Simulation summary

PBE gives YSi2TaO8 (I-4m2) (remark: doubtful: it includes the strain energy of another functional's geometry) a heat of formation of -3.06 eV atom⁻¹.

optB86b-vdW gives Ge2SbGaTe5 (P3m1) (remark: doubtful: it includes the strain energy of another functional's geometry) a heat of formation of -0.12 eV atom⁻¹.

r2SCAN gives Nb3Ge (Pm-3m) a heat of formation of -0.24 eV atom⁻¹.

LDA gives LiBiSe2 (P4mm) a heat of formation of -0.66 eV atom⁻¹.

optB88-vdW gives Mg2HgSe2S (Cmc2_1) (remark: doubtful: it includes the strain energy of another functional's geometry) a heat of formation of -1.00 eV atom⁻¹.

r2SCAN predicts that ordered Ta0.5Nb0.5C (Imm2) has a heat of formation of -0.27 eV atom⁻¹.

LDA gives Ni3Ag4 (I4/mmm) (remark: doubtful: it includes the strain energy of another functional's geometry) a heat of formation of 0.18 eV atom⁻¹.

r²SCAN+rVV10 gives RhAl (P-6m2) a heat of formation of -0.81 eV atom⁻¹. In experiments on RhAl (Pm-3m), the formation enthalpy is -212.7 kJ/mol (powder, direct synthesis calorimetry).

MACE-MPA-0 (machine-learned potential) predicts that NaGaO2 (P4/mmm) has a heat of formation of -1.49 eV atom⁻¹.

optB86b-vdW predicts that MnCoSi (P6_3/mmc) (remark: doubtful: it includes the strain energy of another functional's geometry) has a heat of formation of -0.41 eV atom⁻¹.

MACE-MPA-0+D3(BJ) (machine-learned potential) predicts that CdSn3O4 (P4mm) has a heat of formation of -1.32 eV atom⁻¹.

r²SCAN+rVV10 predicts that Ba2BiNbO6 (Amm2) has a heat of formation of -2.66 eV atom⁻¹.

r2SCAN gives BaSr2MgGe2O8 (P-3m1) a heat of formation of -2.71 eV atom⁻¹.

PBEsol gives Pb2Si3C3Sn2 (R3m) (remark: doubtful: it includes the strain energy of another functional's geometry) a heat of formation of 0.38 eV atom⁻¹.

revPBE gives CuIn (R-3m) (remark: doubtful: it includes the strain energy of another functional's geometry) a heat of formation of 0.19 eV atom⁻¹.

LDA gives LaYAl2O6 (I-42m) (remark: doubtful: it includes the strain energy of another functional's geometry) a heat of formation of -3.71 eV atom⁻¹.

MACE-MPA-0 (machine-learned potential) predicts that Fe2Co3Ag3 (Pmmm) has a heat of formation of 0.38 eV atom⁻¹.

rSCAN predicts that sillimanite (Al2SiO5) (remark: doubtful: it includes the strain energy of another functional's geometry) has a heat of formation of -3.17 eV atom⁻¹. Experimentally, it has a formation enthalpy of -2587.8 kJ/mol (sillimanite, 298 K).

r2SCAN gives CaBaZr2O6 (P4/mmm) a heat of formation of -3.50 eV atom⁻¹.

MACE-MPA-0 (machine-learned potential) predicts that Mo2W2Se5Te3 (P3m1) (remark: doubtful: it includes the strain energy of another functional's geometry) has a heat of formation of -0.43 eV atom⁻¹.

PBE+U predicts that LiFe5F12 (Cmmm) has a heat of formation of -2.67 eV atom⁻¹.

PBEsol predicts that ZrMoCo6 (Pmm2) (remark: doubtful: it includes the strain energy of another functional's geometry) has a heat of formation of -0.09 eV atom⁻¹.

PET-OMAD-S (machine-learned potential) gives Ge2SbInS5 (P3m1) (remark: doubtful: it includes the strain energy of another functional's geometry) a heat of formation of -0.33 eV atom⁻¹.

PET-OMat-S (machine-learned potential) predicts that CuFe7C2 (P4/mmm) has a heat of formation of 0.17 eV atom⁻¹.